Simulation summary

compound, space group, system, method, remark, calculated minimum vertical band gap [eV], expt.
BiSbS3, "P2_1/m, monoclinic", "two-dimensional (2D) nanosheet, 1 layer", HSE06@PBE, -, 1.796, -
2H-SiC, P63mc, "(10-10) surface, 5.4 Å film, hydrogen-capped", HSE06@PBE, -, 4.539, "bulk SiC (cubic, F-43m): smallest direct gap 6.0 eV (300 K)"
GeSi2N4, "P2_1/m, monoclinic", "(010) facet, 7.4 Å film", LAK, -, 1.495, -
Mg2CdZnO4, "R3m, rhombohedral", "(11-20) facet, 6.2 Å film", vdW-DF, -, 1.102, -
In3GaSe3S, "Pm, monoclinic", "two-dimensional (2D) nanosheet, 3 layers", r²SCAN, -, 1.263, -
Ga3As2Sb, P3m1, "(11-20) surface, 6.2 Å film", vdW-DF-cx, doubtful: the gap is so narrow that the bands may be crossed or inverted, 0.414, -
anticotunnite cesium selenide, -, "(001) facet, 16.0 Å film", LDA, -, 1.476, -
In2AlAs3, "Imm2, orthorhombic", "(010) facet, 12.6 Å film", WC, -, 1.041, -
TlBS3, P21/c, "(010) surface, 17.6 Å film", r2SCAN+rVV10, -, 2.315, -
karrooite (magnesium dititanate), "Cmcm, orthorhombic", "(001) facet, 15.2 Å film", rev-vdW-DF2, -, 2.506, "bulk MgTi2O5 (pseudobrookite, Cmcm): band gap 3.4 eV"
In2Al3P4As, Imm2, -, HSE06@PBE, -, 2.192, -
Ga2AlP2As, "Imm2, orthorhombic", -, PBEsol, -, 1.506, -
PbCdBr4, "P2/m, monoclinic", "two-dimensional (2D) nanosheet, 2 layers", HSE06@PBE, -, 4.040, -
zirconium nitride fluoride, "F-43m, cubic", "(110) facet, 7.3 Å film", HSE06, -, 4.518, -
GeSiO4, "Cmmm, orthorhombic", "(100) facet, 15.3 Å film", PBE0@PBE, -, 5.648, -
BaCaF4, "R-3m, rhombohedral", -, HSE06@PBE, -, 8.605, -
GaAl2P3, "Imm2, orthorhombic", -, PBE0@PBE, -, 3.295, -
3R-molybdenum disulfide, -, "two-dimensional (2D) nanosheet, 2 layers", LDA, -, 1.690, -
Cd3ZnSe2Te2, "Cm, monoclinic", -, HSE06@PBE, -, 1.097, -
BaLi2GeS4, "I-42m, tetragonal", -, HSE06@PBE, -, 3.262, band gap 3.66 eV (tetragonal)
Si3H, P-3m1, "sheet, 1 layer", PBEsol, -, 1.323, -
GeSb2Se2Te2, "R3m, rhombohedral", "two-dimensional (2D) nanosheet, 1 layer", LDA (VWN), -, 0.772, -
MoSeTe, R3m, -, HSE06@PBE, -, 1.821, -
α-quartz silica, "P3_221, trigonal", "(0001) facet, 16.3 Å film", HSE06@PBE, -, 5.823, "bulk SiO2 (P42/mnm): optical gap 8.75 eV (single crystal, 290 K, optical absorption threshold)"